Simulation summary

We ran PBE on GeSi3 [Fmm2, #42] and found that its polycrystalline shear modulus in the Voigt-Reuss-Hill approximation is 44.24 GPa and its Hill Young's modulus E_H is 110.8 GPa.

We ran MACE-MPA-0 (machine-learned potential) on AlNO4 [P21, #4] and found that its energy relative to the P3121 phase is -15.41 meV/atom.

When Si5Ge4Sn [R3m, #160] (at 1 GPa) is calculated with PBEsol, the near-Fermi-level density of states (DOS, window half-width ≈ 0.2 eV) is 0.099 states/eV per atom.

We ran PBEsol on MnIr3 [Cmcm, #63] (-1% biaxial strain in the (001) plane) and found that its average volume per atom is 13 Å^3/atom.

We ran revPBE on hcp niobium metal [P63/mmc, #194] (remark: doubtful: it includes the strain energy of another functional's geometry) and found that its total energy with respect to the body-centered cubic phase is 289.8 meV/atom.

We ran r2SCAN on ScIn2GaO6 [R3] (+3% biaxial strain in the (10-10) plane) and found that its calculated band gap E_g is 2.7 eV.

We ran PET-OMAD-S (machine-learned potential) on MgCdZn2Te4 [Cm] (-1.5% biaxial strain in the (001) plane) and found that its average volume per atom is 30 Å^3/atom.

We ran SCAN on Li2MgPb [Fm-3m, #225] and found that its near-Fermi-level density of states (DOS, window half-width ≈ 0.2 eV) is 0.230 states/eV per atom and its mean Fermi velocity ⟨v_F⟩ is 9.136 10⁵ m/s.

When SnSiC2 [P3m1, #156] (-2% uniaxial strain along [0001]) is calculated with PW91, the average electron effective mass is 0.39 mₑ.

We ran WC on zinc(II) selenide (ZnSe) (+1% biaxial strain in the (111) plane) and found that its ΔE vs. the undeformed cell is 1.177 meV/atom.

When NaNiFeAs2 [I-4m2, #119] is calculated with LAK, the near-Fermi-level density of states (DOS, window half-width ≈ 0.2 eV) is 0.380 states/eV per atom.

When B2AlP2As [P3m1, #156] (+2.4% uniaxial strain along [0001], other dimensions held) is calculated with PBE0, the calculated smallest valence-to-conduction band gap at the same k-point is 3.100 eV.

We ran PBE on Mg3Cd3Sn2O8 [Pmm2, #25] and found that its formation energy is -1.5 eV atom⁻¹.

When InAlP2 [P-4m2] (+1.6% biaxial strain in the (001) plane) is calculated with r2SCAN, the ΔE vs. the undeformed cell is 4.073 meV/atom and the mean in-plane stress σ_∥ (positive = tensile) is 1.747 GPa.

We ran HSE06 on Bi2Sb2S3Te3 [R3m] (+3% biaxial strain in the (001) plane, other dimensions held) and found that its calculated smallest valence-to-conduction band gap at the same k-point is 0.590 eV.

When A15 V3Ge [Pm-3n, #223] (-0.75% uniaxial strain along [001]) is calculated with PBE, the average volume per atom is 13 Å^3/atom. As measured, unstrained V3Ge (Pm-3n) has a volume of 13.65 Å³/atom (diffraction).

We ran PET-MAD-S 1.6 (machine-learned potential) on Mg3SeTe2 [P3m1, #156] and found that its average volume per atom is 31 Å^3/atom.

We ran r2SCAN on Ga3P2As [P3m1, #156] and found that its average volume per atom is 21 Å^3/atom.

When PdNi3Ge4 [Pm, #6] is calculated with PBE, the average volume per atom is 14 Å^3/atom.

We ran PBE+U on KLuFe6O8 [R-3, #148] and found that its largest local spin magnetic moment μ_spin is 3.740 Bohr magnetons.

When CoRuCu [I4mm, #107] is calculated with PBE, the near-Fermi-level density of states (DOS, window half-width ≈ 0.2 eV) is 1.198 states/eV per atom, the mean Fermi velocity ⟨v_F⟩ is 2.862 10⁵ m/s, the spin polarisation near the Fermi level is -0.07 %, the largest local spin magnetic moment μ_spin is 0.531 Bohr magnetons, the ħω_p (directional average) is 5.160 eV and the unscreened plasma energy in the basal plane is 5.557 eV.

We ran LDA on AuSbO2 [R-3m] (remark: doubtful: it includes the strain energy of another functional's geometry) and found that its formation energy is -0.7 eV atom⁻¹.

When cubic STO (+3% uniaxial strain along [111], other dimensions held) is calculated with PBE, the average electron effective mass is 0.59 mₑ. As measured, SrTiO3 (Pm-3m) has an electron mass of 1.5 mₑ (a cyclotron mass, at a low temperature, by quantum oscillations, on electron-doped single crystals).

When SnGeSb4Te8 [Cm, #8] is calculated with PBE, the calculated density is 5.831 g cm⁻³, the mean nearest-neighbour (NN) spacing is 2.880 Å, the lattice parameter a is 13.88 Å, the b is 6.154 Å, the c is 12.45 Å and the ∠(a, c) of the conventional cell is 114.4 °.

When HfSnO4 [Cmmm, #65] (+1.2% uniaxial strain along [100]) is calculated with PET-OMAD-S (machine-learned potential), the average volume per atom is 12 Å^3/atom.

When niobium(V) oxide (Nb2O5) [Pmm2, #25] (+1.6% biaxial strain in the (010) plane) is calculated with HSE06@PBE, the calculated band gap E_g is 3.3 eV. Measurements on Nb2O5 (phase not stated) find a band gap of 3.4 eV (n-type).

We ran r2SCAN on GaAlP2 [Cm, #8] and found that its lattice parameter a is 14.33 Å, its b is 3.852 Å, its c is 9.204 Å, its calculated density is 3.233 g cm⁻³, its mean nearest-neighbour (NN) spacing is 2.362 Å and its ∠(a, c) of the conventional cell is 105.8 °.

When In3GaTe3Se [Immm] (+2.4% uniaxial strain along [100]) is calculated with PBEsol, the near-Fermi-level density of states (DOS, window half-width ≈ 0.2 eV) is 0.404 states/eV per atom and the uniaxial normal stress (compression negative) is 1.915 GPa.

We ran PBE on MgSnTa2O8 [Amm2, #38] (-0.5% biaxial strain in the (010) plane) and found that its lattice parameter a is 6.328 Å, its b is 5.701 Å, its c is 9.336 Å, its calculated density is 6.240 g cm⁻³, its mean nearest-neighbour (NN) spacing is 1.930 Å and its shortest Ta–neighbor distance in the first coordination shell is 1.838 Å.

When trigonal Te [P3221] is calculated with PET-OMat-S+D3(BJ) (machine-learned potential), the average volume per atom is 33 Å^3/atom. Measurements on it find a volume of 33.99 Å³/atom (diffraction).

We ran PBE on baddeleyite-type hafnia (+5.4% shear strain between [100] and [010]) and found that its mean nearest-neighbour (NN) spacing is 2.072 Å, its shortest Hf–neighbor distance in the first coordination shell is 2.008 Å and its longest Hf–neighbour distance in the first coordination sphere is 2.318 Å.

We ran HSE06@PBE on orthorhombic zinc germanium nitride (+1% biaxial strain in the (001) plane) and found that its calculated smallest valence-to-conduction band gap at the same k-point is 2.925 eV. Measurements on unstrained ZnGeN2 (Pna21) find a band gap of 3.2 eV (powder, diffuse reflectance at room temperature).